DFT results

According to PBEsol, 6H-SiC (P63mc) (at 2.5 GPa) has a cell volume per atom of 10.2 Å³ per atom. Experimentally, SiC (6-layer polytype, P63mc) at ambient pressure has a volume of 10.36 Å³/atom (diffraction).